DFT results

Crystal, Symmetry, System, Method, Remark, Result, expt.
Ti4SiC2Sb, P-6m2, "neutral point defect Ti_Sb, periodic cell with 32 atoms", PBEsol, -, electronic density of states near the Fermi level (within about 0.4 eV) 0.550 states/eV per atom, -
L1₂-ordered Pt3Ag, -, "vanadium on the Ag site, sublattice concentration 1/8", r2SCAN+SOC, doubtful, substitution energy -2.39 eV, -
LaH2I, R-3m, -, MGGAC, -, mh* (harmonic average over directions) 1.778 m0, -
ordered Sr1.25Ca0.75Ni, P1, -, HSE06, -, calculated band gap 0.00 eV, -
Ta2AgF12, P-1, -, vdW-DF2, -, electronic density of states near the Fermi level (within about 0.4 eV) 0.216 states/eV per atom, -
TaRe3S4Te4, R3m, -, LDA, -, electronic density of states near the Fermi level (within about 0.4 eV) 0.420 states/eV per atom, -
YIrBi, P-62m, "(10-10) slab, 19.7 Å thin film", HSE06, -, calculated band gap 0.00 eV, -
Rh4NiZn, C2/m, "(010) surface, 11.8 Å film", r2SCAN+rVV10, -, electron work function 4.33 eV, -
K2P3, Fddd, "neutral P vacancy (site 1 of 2), 40-atom cell", HSE06, doubtful, calculated largest gap near EF 0.863 eV, -
LaRuIn4, -, "(001) slab, roughly 15 angstroms thick, using the ordered phase's crystallographic axes, outermost indium atoms replaced by tin", vdW-DF-cx, -, electron work function 3.42 eV, -
NbRuP, Pnma, "(001) slab, 10.7 Å thin film", r2SCAN, -, electronic density of states near the Fermi level (within about 0.2 eV) 0.565 states/eV per atom, -
Ba2IrAgC, P4/mmm, "neutral point defect V_Ir, 30-atom cell, chemical potentials of the pure elements", SOGGA, doubtful: it includes the strain energy of another functional's geometry, ΔEf 2.90 eV, -
Ruddlesden-Popper barium orthostannate, -, -, rigid-ion Morse (force field), -, average volume per atom 16.4 A^3/atom, volume = 16.17 Å³/atom (diffraction)
Sc4AsSbBi2, P2/m, "point defect Sn_Bi (site 1 of 2), sublattice concentration 1/8", SevenNet-l3i5 (machine-learned potential), -, substitution energy 0.41 eV, -
SnPb5S3Te2Se, Cm, -, PBEsol, doubtful: the gap is so narrow that the bands may be inverted, me* 0.11 m0, -
δ′-niobium nitride, P63/mmc, "point defect Sn_Nb, sublattice concentration 1/18", PBEsol, -, electronic density of states near the Fermi level (within about 0.4 eV) 0.252 states/eV per atom, -
Au2Ni3Sn2, R-3m, "(0001) slab, 13.5 Å thin film", r2SCAN, -, electron work function 4.69 eV, -
CaAg2Se2, P-3m1, "(11-20) slab, 8.6 Å thin film", LDA, doubtful: it includes the strain energy of another functional's geometry, surface energy σ 0.64 J/m^2, -
LaB2C, R-3m, "point defect Sc_La (3-fold site), sublattice concentration 1/6", r2SCAN, -, electronic density of states near the Fermi level (within about 0.4 eV) 0.259 states/eV per atom, -
Ga7AlN5P3, P3m1, "point defect O_N (site 5 of 5), sublattice concentration 1/15", r2SCAN+D3(BJ), -, electronic density of states near the Fermi level (within about 0.4 eV) 0.061 states/eV per atom, -
SnPo, F-43m, "(110) slab, 10.2 Å thin film", mTASK, -, IP 4.82 eV, -
Ti2Pt2NiCuAl2, P-4m2, "point defect Mn_Cu, sublattice concentration 1/4", HISS, -, electronic density of states near the Fermi level (within about 0.4 eV) 0.319 states/eV per atom, -
BiSeBr (bismuth selenobromide), -, "neutral point defect V_Se in a sheet, periodic cell with 36 atoms", sX-LDA, -, calculated largest gap near EF 1.149 eV; calculated highest occupied to lowest unoccupied eigenvalue gap 1.149 eV, -
Co5CuAl6, Cmmm, "neutral point defect V_Co (site 2 of 3), periodic cell with 36 atoms", PBEsol, -, average outward movement of the atoms coordinating the defect site -0.086 Å; displacement d_max of the most displaced host atom 0.111 Å, -
ordered Sc5Sb1.5As1.5, P-62m, "point defect P_As, sublattice concentration 1/6", PBEsol, -, substitution energy -0.09 eV, -
BiSO, I4/mmm, "neutral point defect V_Bi, 30-atom cell, chemical potentials of the pure elements", MACE-MPA-0 (machine-learned potential), -, ΔEf 2.46 eV, -
Ni5InP, P4/mmm, "point defect Sb_P, sublattice concentration 1/4", r2SCAN, "doubtful: the average over energy may be far from the value at the Fermi level itself, and can even change the other way", electronic density of states near the Fermi level (within about 0.4 eV) 0.419 states/eV per atom, -
Ba2In7Al, C222, -, OFR2, -, electronic density of states near the Fermi level (within about 0.4 eV) 0.299 states/eV per atom, -
Hf2ZrS3Se3, P31m, "neutral point defect Cu_i, periodic cell with 27 atoms", r2SCAN+D3(BJ), -, displacement d_max of the most displaced host atom 0.076 Å, -
Pd3As2, Ibam, -, PET-MAD-S 1.6 (machine-learned potential), -, formation energy per atom -0.37 eV/atom, -
TaNbCu3Al3, P4mm, -, WC, -, electronic density of states near the Fermi level (within about 0.4 eV) 0.553 states/eV per atom, -
Rh2Pd, I4/mmm, "(100) slab, 5.4 Å thin film", HSE06, -, calculated band gap 0.00 eV, -